According to PET-OMAD-S (machine-learned potential), chalcopyrite ZnGeSb2 (I-42d) has an elastic constant C44 of 32.67 GPa, a Poisson's ratio (Hill average) of 0.285, a longitudinal speed of sound in a polycrystal of 3.825 km/s, a transverse speed of sound in a polycrystal of 2.098 km/s and an elastic Debye temperature of 229.1 K.
Experiment gives ZnAg (Pm-3m) a C44 of 54.8 GPa (ultrasonic pulse-echo data of Matsuo 1980). At the PBE+D3(BJ) level, B2 ZnAg shows an elastic constant C44 of 69.55 GPa and a Poisson's ratio (Hill average) of 0.380.
According to SevenNet-0 (machine-learned potential), HgPbSeTe (R3m) has an elastic constant C44 of 3.15 GPa.
At the SevenNet-0 (machine-learned potential) level, GaCoNa2O4 (P-3m1) shows an elastic constant C44 of 29.04 GPa, a Poisson's ratio (Hill average) of 0.299, a longitudinal speed of sound in a polycrystal of 5.497 km/s, a transverse speed of sound in a polycrystal of 2.944 km/s and an elastic Debye temperature of 445.4 K.
At the SevenNet-0 (machine-learned potential) level, Ir6MoNb (P-6m2) shows an elastic constant C44 of 71.41 GPa, a Poisson's ratio (Hill average) of 0.388, a longitudinal speed of sound in a polycrystal of 4.676 km/s, a transverse speed of sound in a polycrystal of 2.002 km/s and an elastic Debye temperature of 273.1 K.
Experiment gives InN (P63mc) a Vickers hardness of 11.2 GPa and a Debye temperature of 660 K (calorimetric, fit over narrow temperature range, heat capacity Debye fit). Experiment gives InN (P63mc) a C44 of 55 GPa (film, grazing-incidence inelastic x-ray scattering). At the PET-OMAD-S+D3(BJ) (machine-learned potential) level, wurtzite InN (P63mc) shows an elastic constant C44 of 44.35 GPa, a Poisson's ratio (Hill average) of 0.340, a Vickers hardness (empirical estimate) of 7.501 GPa, a longitudinal speed of sound in a polycrystal of 5.395 km/s, a transverse speed of sound in a polycrystal of 2.659 km/s and an elastic Debye temperature of 358.6 K.
As measured, GaP (F-43m) has a Poisson's ratio of 0.31 (single crystal), a Knoop hardness of 9.45 GPa (25 g load, varies by ±1550 MPa with indenter orientation), a longitudinal speed of sound of 6.32 km/s (298 K) and a transverse speed of sound of 3.75 km/s. As measured, GaP (sphalerite, F-43m) has a Debye temperature of 446 K. According to GFN1-xTB (tight binding), wurtzite gallium monophosphide has an elastic constant C44 of 31.87 GPa, a Poisson's ratio (Hill average) of 0.263, a Vickers hardness (empirical estimate) of 5.878 GPa, a longitudinal speed of sound in a polycrystal of 5.711 km/s, a transverse speed of sound in a polycrystal of 3.239 km/s and an elastic Debye temperature of 379.6 K.
According to PET-OMAD-S (machine-learned potential), Sn2GeSi (P3m1) has an elastic constant C44 of 23.88 GPa, a Poisson's ratio (Hill average) of 0.284, a Vickers hardness (empirical estimate) of 4.026 GPa, a longitudinal speed of sound in a polycrystal of 4.171 km/s, a transverse speed of sound in a polycrystal of 2.292 km/s and an elastic Debye temperature of 251.5 K.
According to SevenNet-l3i5 (machine-learned potential), Ru2LaRbO6 (P4/mmm) has an elastic constant C44 of 61.58 GPa, a Poisson's ratio (Hill average) of 0.332, a longitudinal speed of sound in a polycrystal of 6.123 km/s, a transverse speed of sound in a polycrystal of 3.074 km/s and an elastic Debye temperature of 438.1 K.
According to rigid-ion Morse (force field), SnZrBa2O6 (P4/mmm) has an elastic constant C44 of 89.48 GPa.
Experiment gives MoC (hexagonal) a Poisson's ratio of 0.204. Experiment gives MoC (phase not stated) a Debye temperature of 620 K. According to r2SCAN, cubic molybdenum monocarbide has an elastic constant C44 of 133.7 GPa, a Poisson's ratio (Hill average) of 0.288, a longitudinal speed of sound in a polycrystal of 8.178 km/s, a transverse speed of sound in a polycrystal of 4.458 km/s and an elastic Debye temperature of 678.9 K.
At the MACE-MPA-0 (machine-learned potential) level, Sn6Ge3Si (R3m) shows an elastic constant C44 of 13.99 GPa.